First-principles data

Compound & Symmetry & System & Functional & Remark & Result & experiment \\
\hline
monoclinic Cd$_{3}$TeO$_{6}$ & - & +1.5% (010) biaxial strain & PBEsol & - & effective mass of electrons 0.16 mₑ & - \\
Ti$_{2}$ZrPb$_{3}$O$_{9}$ & Cm & (001) biaxial strain, ε$_{∥}$ = +1%, ε$_{⊥}$ = 0 & PBEsol & - & m$_{h}$* (harmonic average over directions) 0.565 mₑ; E$_{strained}$ − E$_{unstrained}$ 1.638 meV atom⁻¹; mean biaxial stress (tension positive) 2.398 GPa & - \\
L10-ordered GaMn & - & under an applied pressure of 3 GPa & r2SCAN+rVV10 & - & density of states within about 0.2 eV of the Fermi energy 0.442 states/eV per atom; average Fermi velocity 5.642 10⁵ m/s; spin polarization near the Fermi level -28.82 %; largest atomic spin magnetic moment 2.897 μB & - \\
InCuF$_{4}$ & Cmmm & - & MS2 & - & largest atomic spin magnetic moment 0.211 μB & - \\
YNbO4 & P21 & -3% biaxial strain in the (001) plane & r2SCAN & - & lattice strain Δd/d$_{0}$ of the (001) planes 2.688 % & - \\
Fe & Fm-3m & - & PBEsol & doubtful & VRH shear modulus G 193.7 GPa; aggregate Young's modulus Y (VRH) 482.9 GPa; elastic stiffness c11 475.1 GPa; elastic stiffness c12 238.3 GPa; elastic stiffness c44 269.5 GPa; largest atomic spin magnetic moment 0.389 μB & Fe (Im-3m): Young's modulus 210 GPa (welded); Fe (α, Im-3m): shear modulus 81.4 GPa; Fe (γ (fcc)): ordered moment 0.7 μB (for Fe, precipitates in fcc copper, 1.5-4.6 K, neutron diffraction) \\
GaSc$_{3}$N$_{4}$ & R-3m & uniaxial strain ∥ [11-20]: +0.75% & PBEsol & - & volume per atom 11 Å³/atom & - \\
TaWMoP3 & R3 & - & rev-vdW-DF2 & - & density of states within about 0.2 eV of the Fermi energy 0.500 states/eV per atom & - \\
HfSiO$_{4}$ & F-43m & uniaxial strain ∥ [111]: -3.6% & PBE+D3(BJ) & - & calculated lowest direct band-gap energy E$_{dir}$ 4.724 eV & - \\
MoWS$_{4}$ & - & 2D sheet, uniaxially strained in-plane by -1%, normal to a shortest lattice vector & HSE06@PBE & - & electron affinity 3.7 eV & - \\
CuAu-ordered AlGaN$_{2}$ & P-4m2 & - & vdW-DF & without LO-TO splitting & highest-frequency Γ mode without LO–TO splitting 662 cm-1 & - \\
rhombohedral MoS$_{2}$ & - & +2.25% shear, axes [0001] and [11-20] & PBE+D3(BJ) & - & min. optical phonon freq. at Γ (imag. as negative) 284.8 cm-1 & - \\
B1 LaSe & - & - & PBEsol & - & density of states within about 0.2 eV of the Fermi energy 0.594 states/eV per atom; average Fermi velocity 6.878 10⁵ m/s & - \\
FeS & - & 2D sheet, uniaxially strained in-plane by +0.75%, normal to a shortest lattice vector & LDA & - & density of states within about 0.2 eV of the Fermi energy 0.482 states/eV per atom; E$_{strained}$ − E$_{unstrained}$ 0.139 meV atom⁻¹; 2D uniaxial stress σ (positive in tension) 0.286 N/m & - \\
ZnSe$_{2}$ & P6$_{3}$/mmc & - & PBE+D3(BJ) & - & ΔE relative to the pyrite structure 302.6 meV atom⁻¹ & - \\
ZrAlGeN & P-6m2 & under an applied pressure of 1.5 GPa & rev-vdW-DF2 & doubtful & density of states within about 0.2 eV of the Fermi energy 0.256 states/eV per atom & - \\
HfGe$_{2}$SiO$_{8}$ & Pmmm & - & LDA & doubtful: it includes the strain energy of another functional's geometry & ΔH$_{f}$ -2.7 eV/atom & - \\
FePtNi2 & Pmmm & +1.6% biaxial strain in the (001) plane & r2SCAN & - & calculated E$_{g}$ 0.0 eV & - \\
ZrN & P6$_{3}$/mmc & - & PBE & - & volume per atom 13 Å³/atom & ZrN (Fm-3m): volume 11.99 Å³/atom (diffraction) \\
Zr$_{5}$C$_{3}$Si$_{2}$ & R-3m & - & r2SCAN & - & calculated E$_{g}$ 0.0 eV & - \\
CsCdAs3O6 & R3 & - & PBEsol & - & static dielectric constant 9 & - \\
HgPSe2S & - & sheet & r2SCAN & - & calculated lowest direct band-gap energy E$_{dir}$ 1.907 eV & - \\
Ni$_{6}$Co$_{3}$Fe$_{2}$Mn & Pmm2 & - & PBE & doubtful: it includes the strain energy of another functional's geometry & ΔH$_{f}$ 0.0 eV/atom & - \\
SnRbCsBrI$_{5}$ & Imm2 & - & PET-MAD-S 1.6 (machine-learned potential) & - & min. optical phonon freq. at Γ (imag. as negative) -28.41 cm-1 & - \\
cubic SrTiO3 & Pm-3m & at 4 GPa & PBE & - & ε$_{∞}$ (isotropic average) 6.198 & SrTiO3 (cubic perovskite, Pm-3m) at ambient pressure: electronic permittivity 5.1 (single crystal, ellipsometry) \\
Pt$_{2}$Pd$_{2}$GeSi & P-6m2 & - & PET-OMat-S (machine-learned potential) & without LO-TO splitting & highest-frequency Γ mode without LO–TO splitting 265 cm-1 & - \\
Fe$_{2}$CoO$_{4}$ & Fd-3m & +0.5% (001) biaxial strain & PBEsol & - & theoretical density 6.033 g cm⁻³; avg. NN distance r$_{NN}$ 1.897 angstrom; smallest first-neighbour distance of cobalt 1.888 angstrom; longest Co bond length in the first coordination shell 1.888 angstrom; lattice strain Δd/d$_{0}$ of the (001) planes -0.720 % & unstrained Fe2CoO4 (spinel, Fd-3m): density 5.29 g/cm³ (X-ray density) \\
AlBAs$_{2}$ & R3m & fixed AlBP$_{2}$ cell & PW91 & doubtful: the gap is so narrow that the bands may be crossed or inverted & calculated lowest direct band-gap energy E$_{dir}$ 0.948 eV & - \\
Bi$_{2}$Mg$_{2}$Sr & P-3m1 & uniaxial strain ∥ [11-20]: -2.4% & PET-OMAD-S+D3(BJ) (machine-learned potential) & - & E$_{strained}$ − E$_{unstrained}$ 3.028 meV atom⁻¹; uniaxial stress (tension positive) -1.346 GPa & - \\
Cd3Be3S5Se & P3m1 & +1% uniaxial strain along [0001] & PBEsol & - & volume per atom 20 Å³/atom & - \\
RbTl2Bi & Fm-3m & +0.8% biaxial strain in the (001) plane & LDA & - & density of states within about 0.2 eV of the Fermi energy 0.219 states/eV per atom; average Fermi velocity 7.034 10⁵ m/s; E$_{strained}$ − E$_{unstrained}$ 0.279 meV atom⁻¹; mean biaxial stress (tension positive) 0.194 GPa & - \\
SnAg$_{2}$Br$_{6}$ & Fm-3m & - & PW91 & - & m$_{h}$* (harmonic average over directions) 0.998 mₑ & - \\